DFT results

According to HSE06, SrLa<sub>2</sub>S<sub>2</sub>F<sub>4</sub> (I4/mmm, #139) has a calculated minimum direct energy gap of 2.690 eV.
According to r²SCAN, In<sub>4</sub>Al<sub>2</sub>Sb<sub>3</sub>As<sub>3</sub> (P-4m2, #115) has a calculated minimum direct energy gap of 0.218 eV.
According to GLLB-SC, beryllium lead nitride (BePbN<sub>2</sub>) (I-42d, #122) (fixed BeGeN<sub>2</sub> cell) has a calculated minimum direct energy gap of 1.249 eV.
According to WC, potassium ytterbium bromide (KYbBr<sub>3</sub>) (Pm-3m, #221) (remark: doubtful: the gap is so narrow that the bands may be crossed or inverted) has a calculated minimum direct energy gap of 0.136 eV.
At the GW (G₀W₀@HSE06) level, Pb<sub>3</sub>ZnS<sub>2</sub>Te<sub>2</sub> (P3m1, #156) shows a calculated minimum direct energy gap of 1.882 eV.
According to vdW-DF-cx, Ca<sub>5</sub>MgTe<sub>5</sub>S (Cm, #8) (-0.75% (100) biaxial strain) has a calculated minimum direct energy gap of 2.252 eV.
According to QSGW, GaSF (P3m1, #156) has a calculated minimum direct energy gap of 6.150 eV.
At the HSE06 level, barium indium oxide (Ba<sub>3</sub>In<sub>2</sub>O<sub>6</sub>) (I4/mmm, #139) (+1.5% strain applied along the [100] axis) shows a calculated minimum direct energy gap of 2.789 eV.
At the HSE12s level, C<sub>6</sub>H<sub>8</sub>N<sub>2</sub>O<sub>2</sub> (P2<sub>1</sub>/c, #14) (at a pressure of 2 GPa) shows a calculated minimum direct energy gap of 3.271 eV.
According to r²SCAN, potassium tantalum oxide (Pm-3m, #221) (-0.5% (110) biaxial strain) has a calculated minimum direct energy gap of 3.224 eV. As measured, unstrained KTaO3 (Pm-3m) has a smallest direct gap of 4.35 eV (single crystal, spectroscopic ellipsometry).
According to HSE06, ytterbium diiodide (Pnma, #62) has a calculated minimum direct energy gap of 3.306 eV and a hole effective mass m<sub>h</sub>* harmonically averaged over directions of 3.205 mₑ.
At the v2-sregTM level, Y<sub>2</sub>S<sub>2</sub>Te (Immm, #71) shows a calculated minimum direct energy gap of 2.280 eV.
According to HSE06+D3(BJ), Ag2SnCl6 (R-3) (-2% biaxial strain in the (0001) plane) has a calculated minimum direct energy gap of 3.300 eV.
At the HSE06 level, KAlTe2 (I4/mcm) shows a calculated minimum direct energy gap of 2.595 eV, a Voigt–Reuss–Hill shear modulus of 11.99 GPa, an E<sub>VRH</sub> of 29.68 GPa, a relative energy E<sub>rel</sub> (reference: C2/c structure) of -1.70 meV/atom, a Poisson's ratio (Hill) of 0.237 and a longitudinal acoustic velocity (polycrystalline average) of 2.929 km s⁻¹.
According to evGW0@r²SCAN, NaBaTiBiO6 (F-43m) (+1% biaxial strain in the (001) plane) has a calculated minimum direct energy gap of 2.634 eV.
At the HSEsol level, Hf<sub>2</sub>Se<sub>5</sub>S (Pm, #6) shows a calculated minimum direct energy gap of 1.268 eV.
At the r²SCAN+rVV10 level, C<sub>4</sub>Cl<sub>4</sub>S<sub>3</sub> (P-1, #2) (+0.75% (001) biaxial strain) shows a calculated minimum direct energy gap of 2.046 eV.
According to r²SCAN, a nanosheet of BiSbSeTe<sub>2</sub> has a calculated minimum direct energy gap of 1.114 eV.
At the PBEsol level, Cd3Al2P4 (C2/c) (on the lattice of Ca3Al2P4) shows a calculated minimum direct energy gap of 0.583 eV.
According to rMS-RPBEl, auric chloride (P2<sub>1</sub>/c, #14) (+1.5% (001) biaxial strain) has a calculated minimum direct energy gap of 1.615 eV.
At the rev-vdW-DF2 level, TlNbOBr<sub>4</sub> (C2, #5) ((010) in-plane biaxial strain of +1.6%, no out-of-plane cell relaxation) shows a calculated minimum direct energy gap of 1.392 eV.
At the HSE06+D3(BJ) level, silver gold bromide (AgAuBr<sub>4</sub>) (C2/m, #12) shows a calculated minimum direct energy gap of 1.546 eV and an optical transition energy (median) of 2.951 eV.
According to DD-r²SCANH, CdBiO<sub>2</sub>F (P2<sub>1</sub>/m, #11) has a calculated minimum direct energy gap of 4.734 eV.
At the DD-r²SCANH level, C2H8FN4O4P (Cc) shows a calculated minimum direct energy gap of 9.334 eV.